Calculations on Zr3TiTa4Si4 in I4mm, no. 107 with r2SCAN+SOC yield a heat of formation of -0.70 eV per atom. Calculations on RhPt3 in I4/mmm, no. 139 with DFT-r2SCAN yield a resistivity–mean free path product in the basal plane of 3.657 10⁻¹⁶ Ω m² and a (ρλ)_c of 4.170 10⁻¹⁶ Ω m². Calculations on MoPt2Se4Te2 in P-3m1 with mTASK yield an average DOS within approximately ±0.2 eV of the Fermi level of 0.270 states/eV per atom, a spin polarization ratio near the Fermi energy of 56.00 % and a largest on-site spin moment of 2.601 μ_B. Calculations on Zn2SnTe2Se2 in P2, no. 3 with PET-MAD-S 1.6 (machine-learned potential) yield a B_0 of 38 GPa. Calculations on Ta3W in P4/mmm, no. 123 with DFT (LDA) yield an average DOS within approximately ±0.2 eV of the Fermi level of 1.024 states/eV per atom and an average band velocity magnitude at E_F of 6.011 10⁵ m/s. With DFT-r2SCAN, we obtain for SrCa3Cd2O6 in C2 a max. Γ phonon freq. (computed cell) of 474.4 cm-1 and an energy relative to the composition-weighted average of SrCa5O6 and SrCd5O6 in their C2/m forms of -8.200 meV/atom. Calculations on CaIn4Sb2 in C2/m, no. 12 with PET-MAD-S 1.6 (machine-learned potential) yield a B_0 of 36 GPa. Calculations on La6N2O2SeS3 in Cm, no. 8 with SevenNet-0 (machine-learned potential) yield a B_0 of 61 GPa. Calculations on IrCu in P4/nmm, no. 129 with DFT-PBEsol yield an atomic volume of 12.8 A^3/atom. Calculations on OsO4 in I-42m, no. 121 with r2SCAN+D3(BJ) yield an atomic volume of 15.5 A^3/atom. Measurements on OsO4 (C2) find a volume of 16.43 Å³/atom (diffraction). With DFT-r2SCAN, we obtain for ordered W2Si0.25Ge0.75 in P422, no. 89 an atomic volume of 15.0 A^3/atom. With DFT-r2SCAN, we obtain for Zn2Sn2As3Sb in C2 (-0.8% biaxial strain in the (001) plane) a longest Zn bond length in the first coordination shell of 2.613 Å and a strain along the (001) plane normal of 0.640 %. Calculations on FePt2Ni in P4/mmm, no. 123 (uniaxial strain ε = -1.5% along [001]) with DFT-PBEsol yield an atomic volume of 13.1 A^3/atom. With mBEEF, we obtain for ordered BaTe1.5S0.5 in P1, no. 1 an atomic volume of 39.8 A^3/atom. With PET-OMAD-S (machine-learned potential), we obtain for Mg2Hg5S7 in R3m, no. 160 (sheared by +4.5% between the [0001] and [1-100] axes) a softest optical mode frequency at q = 0 (negative if unstable) of 14.58 cm-1. With r2SCAN-L, we obtain for WCu4Al3 in P4/mmm, no. 123 an average DOS within approximately ±0.2 eV of the Fermi level of 0.255 states/eV per atom.